Calculated properties

AlGa2N2P (space group Imm2, no. 44), under biaxial strain of +0.8% in the (001) plane | DFT-PBEsol | unit-cell edge length a: 3.412 Å | cell parameter along the b axis: 10.22 Å | unit-cell parameter c: 4.740 Å | calculated density: 4.528 g/cm^3 | mean nearest-neighbour (NN) spacing: 1.995 Å | minimum first-shell distance around P: 2.288 Å
Hf3S2Se2Te2 (space group P3m1), -0.75% biaxial strain in the (0001) plane | r²SCAN+D3(BJ) | unit-cell edge length a: 3.746 Å | unit-cell parameter c: 19.05 Å | calculated density: 7.261 g/cm^3 | mean nearest-neighbour (NN) spacing: 2.652 Å | minimum first-shell distance around S: 2.529 Å | longest S–neighbour distance in the first coordination sphere: 2.556 Å
CaRbCsCl4 (space group I4mm, no. 107) | DFT-r2SCAN | unit-cell edge length a: 5.353 Å | unit-cell parameter c: 16.94 Å | calculated density: 2.738 g/cm^3 | mean nearest-neighbour (NN) spacing: 2.879 Å
ordered Zr0.5Ti0.5Si2 (space group C2/m, no. 12) | DFT-r2SCAN | unit-cell edge length a: 9.398 Å | cell parameter along the b axis: 3.073 Å | unit-cell parameter c: 6.789 Å | calculated density: 4.562 g/cm^3 | mean nearest-neighbour (NN) spacing: 2.627 Å | conventional unit-cell parameter β: 111.0 deg
Sn2TiSc3N2 (space group P3m1, no. 156) | DFT-r2SCAN | unit-cell edge length a: 3.246 Å | unit-cell parameter c: 14.22 Å | calculated density: 5.734 g/cm^3 | mean nearest-neighbour (NN) spacing: 2.401 Å
ordered ZrTaSi0.5Ge0.5 (space group Imma, no. 74), under biaxial strain of -1% in the (001) plane | DFT-r2SCAN | unit-cell edge length a: 5.377 Å | cell parameter along the b axis: 5.378 Å | unit-cell parameter c: 15.03 Å | calculated density: 9.862 g/cm^3 | mean nearest-neighbour (NN) spacing: 2.732 Å | minimum first-shell distance around Zr: 2.787 Å
SrCuF4 (space group I4/mcm) | DFT-r2SCAN | unit-cell edge length a: 5.659 Å | unit-cell parameter c: 10.59 Å | calculated density: 4.447 g/cm^3 | mean nearest-neighbour (NN) spacing: 1.990 Å; vs lab value: a = 5.643, c = 10.672 Å (diffraction)
Mg4GeS5 (space group I4) | DFT-PBEsol | unit-cell edge length a: 8.259 Å | unit-cell parameter c: 5.239 Å | calculated density: 3.069 g/cm^3 | mean nearest-neighbour (NN) spacing: 2.586 Å | average bond length from S to its 6 closest atoms: 2.614 Å